DFT results

- SrRu2S6 (strontium ruthenium sulfide) in P-31m: PET-OMAD-S (machine-learned potential) elastic constant C44 63.66 GPa, Poisson's ratio (Hill average) 0.254, longitudinal speed of sound in a polycrystal 5.908 km/s, transverse speed of sound in a polycrystal 3.394 km/s, elastic Debye temperature 423.8 K
- intermetallic BaAg2Pd in Cmcm, +1.6% (100) biaxial strain, out-of-plane dimension fixed: DFT (PBEsol) calculated band gap 0.0 eV
- Gd2S3-type Y2O3 in Pnma, at a pressure of 5 GPa: HSE06 hybrid DFT volume 12 Å³ per atom [experiment: Y2O3 (Ia-3) at ambient pressure: volume 14.89 Å³/atom (diffraction)]
- N in Immm: rev-vdW-DF2 median energy of the optical transitions 10.80 eV
- C12H12N2Te2 in P-1, at 2 GPa: HSE06+D3(BJ) calculated band gap 1.9 eV
- intermetallic IrPt3Cu2Al3 in Pmm2: vdW-DF (remark: doubtful: it includes the strain energy of another functional's geometry) formation energy -0.2 eV per atom
- V2Mn3CoGe2 (vanadium manganese cobalt germanide) in R3m: r2SCAN meta-GGA (remark: doubtful: the average over energy may be far from the value at the Fermi level itself, and can even change the other way) density of states within about 0.2 eV of the Fermi level 0.098 states/eV per atom
- Hf3PtSe8 (hafnium platinum selenide) in P1, Cm configuration: rev-vdW-DF2 volume 24 Å³ per atom
- Cd3PbSe4 (cadmium lead selenide) in Pm-3m, at the lattice parameters of Cd3PbS4: DFT (PBEsol) bulk modulus 110 GPa
- CsAgRuCl6 (cesium silver ruthenium chloride) in P312: DFT (PBEsol) formation energy -0.9 eV per atom
- V2Bi5O12 (vanadium bismuth oxide) in C2/m, moments aligned ferromagnetically: DFT (PBEsol) volume 14 Å³ per atom
- Ba2GeO2S2 in P21/m: r2SCAN meta-GGA volume 22 Å³ per atom
- Mo2VSi2 (molybdenum vanadium silicide) in P4/mbm: TM density of states within about 0.2 eV of the Fermi level 0.808 states/eV per atom
- K2NiF4-type ZrBa2O4, +1% uniaxial deformation along [001]: HSE06 hybrid DFT onset of strong absorption (10 per μm) 5.710 eV, reflectance at 589 nm 10.66 %, refractive index at 589 nm 1.970, extinction coefficient at 589 nm 0.000, refractive index at 193 nm 2.699, extinction coefficient at 193 nm 0.553
- WV3Si2C6 in P3m1, P3m1 ordering, 8% unlike pairs: DFT (PBEsol) largest spin moment on one atom 0.040 μB, energy relative to the P3m1 order with 0% unlike pairs -1.122 meV/atom, spin polarisation near the Fermi level 2.71 %
- CoNiAgSb4 (cobalt nickel silver antimonide) in C2/m, +1% (010) biaxial strain, out-of-plane dimension fixed: PET-OMat-S (machine-learned potential) energy relative to the unstrained cell 2.338 meV/atom, mean in-plane stress, positive in tension 1.733 GPa
- Na2SiMoN4 in I-4, biaxially strained by +3% in the (001) plane: DFT (PBEsol) mean electron effective mass 1.14 electron masses
- Hf3S3Se2Te in P3m1: rev-vdW-DF2 density of states within about 0.2 eV of the Fermi level 0.195 states/eV per atom
- B19 TiAu in Pmma, +1.5% uniaxial strain along [010]: TASK net magnetic moment 0.8 μB per atom
- Cs2SeCl2Br4 in I4/mmm: DFT (PBEsol) (remark: doubtful) hole mass (harmonic mean over directions) 0.964 m_e
- C8H7SbTe2 in P21: HSEsol calculated band gap 1.1 eV
- K2Se5 (potassium selenide) in C2/m: MACE-MPA-0 (machine-learned potential) volume 31 Å³ per atom
- Li4UO5 (lithium uranium oxide) in I4/m, biaxially strained by +2.25% in the (001) plane: HSE06 hybrid DFT calculated band gap 4.1 eV
- Na3PuO4 (sodium plutonium oxide) in Fmmm, biaxially strained by +1.2% in the (001) plane: r2SCAN meta-GGA net magnetic moment 0.4 μB per atom